DFT results

compound	symmetry	system	functional	remark	result	experiment
VFe3Se4	P-43m	-	mBEEF	doubtful	ΔEf -0.5 eV per atom	-
In2Al2N2PAs	Pmm2	-1% biaxial strain in the (100) plane	PBEsol	without LO-TO splitting	ω_max(Γ) 614 cm⁻¹	-
HfTeCl2	R3m	-	r2SCAN	-	theoretical bandgap 1.7 eV	-
ZnNb2	P4/nmm	-	MACE-MPA-0 (machine-learned potential)	without LO-TO splitting	ω_max(Γ) 205 cm⁻¹	-
PtSnS2Te2	P2/m	-2.4% uniaxial strain along [100]	LDA	doubtful: it relaxed to a cell whose proportions differ from the given one's by over 8%	volume per atom 23 A^3/atom	-
aluminium nitride	P4_2/mnm	at 6 GPa	DD-RSH-CAM	-	theoretical smallest direct gap 6.273 eV	AlN (F-43m): smallest direct gap 5.93 eV (film, spectroscopic ellipsometry)
Fe7Pd2	P-31m	-	LDA	-	total magnetic moment per atom 2.2 Bohr magnetons per atom	-
W2Nb3	I4/mmm	-	AM05	-	theoretical bandgap 0.0 eV	-
MgCa2Te3	P-3m1	-	vdW-DF3-opt2	-	stiffness matrix element C13 28.00 GPa; stiffness matrix element C33 73.41 GPa; stiffness matrix element C44 30.88 GPa; ν_VRH 0.245; polycrystalline longitudinal elastic wave velocity vl 4.144 km/s; aggregate shear-wave velocity VS 2.409 km/s	-
PtHfSi	F-43m	+1% uniaxial strain along [001]	PBEsol on HSE06 bands with spin–orbit coupling	-	μn (directional avg., T = 300 K) 56.52 cm²/(V s); electron mobility along the stress direction at 300 K 61.63 cm²/(V s); mean transverse electron mobility (⊥ to the loading axis, 300 K) 53.97 cm²/(V s); Tr(μh)/3 at T = 300 K 137.7 cm²/(V s); μp (∥ stress, 300 K) 127.4 cm²/(V s); average hole mobility perpendicular to the stress at 300 K 142.8 cm²/(V s)	-
Cu2MgSiS3Se	Cm	-	MS0	-	volume per atom 19 A^3/atom	-
Ruddlesden–Popper PbCs2Cl2I2	-	-	r2SCAN	-	ΔEf -1.7 eV per atom	-
CdPbAs2	P-4m2	-	LDA	-	ΔEf 0.1 eV per atom	-
RhMn3	Pm-3m	+2.25% biaxial strain in the (001) plane, other dimensions held	HSE06	doubtful: the cells may be in different spin or electronic states, so their differences needn't come from the stated change; without LO-TO splitting	ω_max(Γ) 379 cm⁻¹	-
Sr3BaH4N4	Imm2	-	r2SCAN	-	electron effective mass 0.34 mₑ	-
PtPd2Sc3	P4/mmm	-	MACE-MPA-0 (machine-learned potential)	-	Hill shear modulus 36.36 GPa; Hill Young's modulus EH 98.22 GPa; stiffness matrix element C11 145.2 GPa; stiffness matrix element C12 92.20 GPa; stiffness matrix element C13 92.66 GPa; stiffness matrix element C33 141.1 GPa	-
Zn5Ag	P-62m	-	r2SCAN	-	lattice parameter along the a axis 4.810 Å; unit-cell parameter c 4.343 Å; density 8.298 g/cm3; ⟨dNN⟩ 2.690 Å; average bond length from Zn to its 12 closest atoms 2.735 Å	-
HgAl2SeTe3	P1	-	optPBE-vdW	-	directional harmonic mean hole mass ⟨1/mh*⟩⁻¹ 0.291 mₑ	-
Ir2NbHfCa	I-4m2	-	PET-OMat-S (machine-learned potential)	-	ΔEf -0.6 eV per atom	-
magnesium dibromide	I-42d	-	HISS	-	theoretical smallest direct gap 6.097 eV	MgBr2 (P-3m1): band gap 8.2 eV
Al2GaP3	P3m1	+2% uniaxial strain along [0001]	GW (G₀W₀@PBE)	-	theoretical smallest direct gap 2.887 eV	-
GeSi5	Imm2	+2% uniaxial strain along [001]	HSE06	-	theoretical smallest direct gap 1.730 eV	-
Zn3AuIr2	P4/mmm	-	BEEF-vdW	-	density of states within about 0.4 eV of the Fermi energy 0.369 states/eV per atom	-
rhombohedral potassium metaniobate	-	+2.4% biaxial strain in the (11-20) plane, other dimensions held	DD-PBE0	-	theoretical bandgap 4.3 eV	-